{"formula": "Ga4Te2SeS", "case": "sheet", "xc": "DFT-LDA", "remark": "doubtful", "electron affinity [eV]": 4.18}
{"formula": "Ge2SSe", "sg": "Pmn2_1, #31", "case": "uniaxial [100] strain of -1.5%, laterally clamped", "xc": "HSE06@PBE", "calculated band gap [eV]": 1.12, "experiment": "unstrained Ge2SSe (alloy, Pnma): band gap = 1.38 eV (polarised absorption and photoreflectance)"}
{"formula": "NiAs-type MoN", "sg": "P63/mmc", "case": "-3% uniaxial strain along [1-100]", "xc": "DFT (PBE)", "volume [Å³ per atom]": 9.9, "experiment": "unstrained MoN (P63mc): volume = 10.01 Å³/atom (diffraction)"}
{"formula": "Ti4S7Se", "sg": "R3m, #160", "xc": "B3LYP", "remark": "doubtful: the step to a band edge, which was taken from another method's bands, may not hold here", "calculated band gap [eV]": 0.72}
{"formula": "Ga6Na3K", "sg": "I4mm, #107", "case": "ε_biax = -1.5% in the (001) plane", "xc": "DFT-LDA", "remark": "doubtful", "energy relative to the unstrained cell [meV/atom]": 3.550}
{"formula": "CdC2Se2", "sg": "Pc, #7", "xc": "revTPSS", "remark": "doubtful: it includes the strain energy of another functional's geometry", "energy of formation [eV per atom]": 0.83}
{"formula": "SnSi5C4Ge2", "sg": "P3m1", "xc": "DFT (PBEsol)", "volume [Å³ per atom]": 14.3}
{"formula": "pyrochlore Ta2Cd2O7", "case": "uniaxial [110] strain of +3%, laterally clamped", "xc": "HSE06@PBE", "calculated band gap [eV]": 3.50, "experiment": "unstrained Ta2Cd2O7 (Fd-3m): band gap = 3.35 eV"}
{"formula": "Co3Ir3MoTa", "sg": "Amm2, #38", "case": "ε_biax = +1.5% in the (010) plane", "xc": "MACE-MPA-0 (machine-learned potential)", "volume [Å³ per atom]": 13.8}
{"formula": "Co3NiPt", "sg": "P3m1, #156", "xc": "SevenNet-0 (machine-learned potential)", "bulk modulus [GPa]": 180}
{"formula": "Mo2CdCaO8", "sg": "I-4, #82", "case": "(100) in-plane biaxial strain of +1%, no out-of-plane cell relaxation", "xc": "DFT (PBEsol)", "calculated band gap [eV]": 2.60}
{"formula": "CuSnO2", "sg": "P4/nmm", "xc": "DFT (PBE)", "density of states within about 0.2 eV of the Fermi level [states/eV per atom]": 0.380}
{"formula": "WNbS3Se", "sg": "P3m1, #156", "case": "ε_biax = -2% in the (0001) plane", "xc": "PBE+D3(BJ)", "lattice constant a [Å]": 3.185, "lattice constant c [Å]": 12.28, "density [g/cm³]": 6.960, "mean distance to the nearest neighbour [Å]": 2.443, "shortest distance from S to its first shell of neighbours [Å]": 2.413, "longest distance from S to its first shell of neighbours [Å]": 2.427}
{"formula": "Al6PAs5", "sg": "P3m1, #156", "xc": "PET-OMAD-S (machine-learned potential)", "elastic constant C44 [GPa]": 32.60, "Poisson's ratio (Hill average)": 0.274, "Vickers hardness (empirical estimate) [GPa]": 5.607, "longitudinal speed of sound in a polycrystal [km/s]": 5.843, "transverse speed of sound in a polycrystal [km/s]": 3.259, "elastic Debye temperature [K]": 382.9}
{"formula": "HfSe2", "sg": "P6_3/mmc, #194", "xc": "PET-MAD-S 1.6 (machine-learned potential)", "remark": "doubtful: it includes the strain energy of another functional's geometry", "energy of formation [eV per atom]": -1.33}
{"formula": "Sn2GeS6", "case": "atomically thin sheet", "xc": "DFT (PBEsol)", "calculated smallest direct gap [eV]": 1.506}
{"formula": "TiSiC2", "sg": "P6_3mc, #186", "case": "ε_biax = +3% in the (0001) plane", "xc": "DFT (PBEsol)", "remark": "doubtful", "hole mass (harmonic mean over directions) [m_e]": 0.942}
{"formula": "Co5Ru", "sg": "C2/m, #12", "case": "ε_biax = -1% in the (100) plane", "xc": "PET-OMat-S (machine-learned potential)", "volume [Å³ per atom]": 11.3}
{"formula": "Sb2O5", "sg": "Cmcm, #63", "xc": "PBE+D3(BJ)", "density [g/cm³]": 5.482, "mean distance to the nearest neighbour [Å]": 1.990, "lattice constant a [Å]": 3.976, "lattice constant b [Å]": 10.15, "lattice constant c [Å]": 9.716, "mean distance from the Sb site to its 5 nearest neighbours [Å]": 2.010, "experiment": "Sb2O5 (C2/c): density = 6.7 g/cm³"}
{"formula": "AlSbO4", "sg": "P3_121, #152", "xc": "DFT (PBEsol)", "mean electron mass [electron masses]": 0.47}
{"formula": "TaReAs3", "sg": "Cm, #8", "case": "ε_biax = +1% in the (100) plane", "xc": "DFT (PBEsol)", "volume [Å³ per atom]": 17.6}
{"formula": "MoTi2HfN4", "sg": "P4/mmm, #123", "xc": "MACE-MPA-0 (machine-learned potential)", "bulk modulus [GPa]": 254}
{"formula": "V2N", "sg": "P-31m", "case": "on the lattice of Nb2N", "xc": "DFT (PBE)", "density of states within about 0.2 eV of the Fermi level [states/eV per atom]": 0.947}
{"formula": "rock-salt AlAs", "xc": "GFN1-xTB (tight binding)", "energy relative to the zinc blende structure [meV/atom]": -87.63}
{"formula": "RuWTa", "sg": "P3m1, #156", "xc": "PET-OMat-S (machine-learned potential)", "lowest optical phonon at the zone centre (negative if imaginary) [cm⁻¹]": -30.53}
{"formula": "MoWNb", "sg": "P3m1, #156", "xc": "DFT (PBEsol)", "volume [Å³ per atom]": 16.1}
{"formula": "LaVMo2", "sg": "P2/m", "xc": "DFT (PBEsol)", "bulk modulus [GPa]": 87}
{"formula": "In2Zn3Ni3", "sg": "Pmm2, #25", "xc": "DFT (PBE)", "volume [Å³ per atom]": 14.9}
{"formula": "Bi2Pb2Te5", "sg": "P-3m1, #164", "xc": "SevenNet-l3i5 (machine-learned potential)", "remark": "doubtful: it includes the strain energy of another functional's geometry", "energy of formation [eV per atom]": -0.26, "experiment": "formation enthalpy = -225 kJ/mol"}
{"formula": "ReMoW2S8", "sg": "P3m1, #156", "xc": "LAK", "density of states within about 0.4 eV of the Fermi level [states/eV per atom]": 0.235}
{"formula": "Ga2TeSe", "sg": "P6_3mc, #186", "xc": "rev-vdW-DF2", "remark": "without LO-TO splitting", "top optical phonon [cm⁻¹]": 283}
{"formula": "vacancy-ordered double perovskite SnRb2Cl6", "case": "-1.5% uniaxial deformation along [110]", "xc": "DFT (r2SCAN)", "static permittivity": 6.3}